r2SCAN run on HfSiO4 (hafnium orthosilicate) (P2_1) finished: V/N = 20 A^3/atom; vs experimental value: HfSiO4 (I41/amd): volume 10.73 Å³/atom (diffraction)
LDA run on WMoS4 (P-6m2), +2.4% uniaxial strain along [0001] finished: V/N = 17 A^3/atom
AM05 run on MnCo3Fe4 (P4/mmm) finished: V/N = 11 A^3/atom
PET-OMat-S (machine-learned potential) run on Al2NiRu (P4/mmm) finished: V/N = 13 A^3/atom
PET-OMAD-S (machine-learned potential) run on VTaN2 (Pmm2), -1% strain applied along the [100] axis finished: V/N = 10 A^3/atom
PBE run on TiSiO4 (titanium orthosilicate) (C2) finished: V/N = 21 A^3/atom
bond-order (force field) run on wurtzite CdSe (P63mc), +3% uniaxial strain along [0001] finished: V/N = 28 A^3/atom; vs experimental value: unstrained CdSe (P63mc): volume 28.05 Å³/atom (diffraction)
PET-OMat-S (machine-learned potential) run on Ga5In3As8 (Pm) finished: V/N = 26 A^3/atom
LDA run on GaCuSeTe (I2_12_12_1), ε_biax = +1% in the (001) plane finished: V/N = 23 A^3/atom
MACE-MPA-0 (machine-learned potential) run on Co8NbTa2Ti (R3m) finished: V/N = 13 A^3/atom
PBEsol run on RuNi2Cu2 (C2/m), +3% biaxial strain in the (100) plane finished: V/N = 12 A^3/atom
PBE run on TiNbO4 (Cmmm) finished: V/N = 11 A^3/atom
PBEsol run on SnSi4 (Cm) finished: V/N = 23 A^3/atom
rev-vdW-DF2 run on 1T-TiSSe finished: V/N = 20 A^3/atom
PET-OMat-S+D3(BJ) (machine-learned potential) run on GaIn5PAs5 (P3m1), ε_biax = -1.5% in the (0001) plane finished: V/N = 27 A^3/atom
CHGNet 0.3.0 (machine-learned potential) run on Sc3In2N5 (R-3m), -0.8% biaxial strain in the (0001) plane finished: V/N = 12 A^3/atom